Simulation summary

Calculations on monoclinic Al2 S2 Se1 (C2/m, No. 12) with PET-MAD-S 1.6+D3(BJ) (machine-learned potential) yield a volume of 21.0 Å³/atom.
Calculations on monoclinic Au1 Ca4 Cu3 Ga2 (Cm, No. 8) (+1% biaxial strain in the (001) plane) with HSE06 yield a volume of 22.2 Å³/atom.
Calculations on cubic Ir7 Ti1 (Fm-3m, No. 225) with optB86b-vdW yield a volume of 14.4 Å³/atom.
Calculations on tetragonal Al2 Ga1 In1 P4 (I-4, No. 82) with PET-MAD-S 1.6 (machine-learned potential) yield a volume of 21.6 Å³/atom.
Calculations on rhombohedral Cs1 Nd1 O2 (R-3m, No. 166) (at 8 GPa) with SevenNet-0+D3(BJ) (machine-learned potential) yield a volume of 18.4 Å³/atom. As measured, Cs1 Nd1 O2 (P63/mmc) at ambient pressure has a volume of 20.03 Å³/atom (diffraction).
Calculations on chalcopyrite CGSe (I-42d, No. 122) with PBE0 yield a volume of 22.1 Å³/atom. Measurements on CuGaSe2 (I-42d) find a volume of 21.76 Å³/atom (293 K, diffraction).
Calculations on trigonal As2 H2 O6 Zr1 (P-3, No. 147) with LDA yield a volume of 12.2 Å³/atom.
With HSE06, we obtain for wurtz-stannite AgCd2GaSe4 (Pmn21, No. 31) a volume of 27.1 Å³/atom.
With rVV10, we obtain for monoclinic S3 Se2 Sn3 Te1 (Cm, No. 8) a volume of 26.4 Å³/atom.
With PET-MAD-S 1.6 (machine-learned potential), we obtain for trigonal I6 Rh1 Tl1 Zn1 (P312, No. 149) a volume of 38.3 Å³/atom.
Calculations on tetragonal K1 P2 Pd2 (I4/mmm, No. 139) with r²SCAN+SOC yield a volume of 21.5 Å³/atom.
Calculations on NiAs-type magnesium telluride (P63/mmc, No. 194) with LDA yield a volume of 25.9 Å³/atom. Measurements on MgTe (P63mc) find a volume of 33.00 Å³/atom (diffraction).
With MACE-MPA-0 (machine-learned potential), we obtain for orthorhombic Al1 Ta1 V1 (Imma, No. 74) a volume of 15.7 Å³/atom.
Calculations on orthorhombic C1 Ge1 Si2 (Fmm2, No. 42) (-1.6% uniaxial strain along [001]) with r2SCAN yield a volume of 16.2 Å³/atom.
With r2SCAN, we obtain for cubic Ag1 Al1 Cs2 F6 (Fm-3m, No. 225) a volume of 16.4 Å³/atom.
With HSE06+D3(BJ), we obtain for rhombohedral tantalum disulphide (TaS2) (R-3m, No. 166) a volume of 18.4 Å³/atom. Experiment gives TaS2 (Fmm2) a volume of 35.06 Å³/atom (diffraction).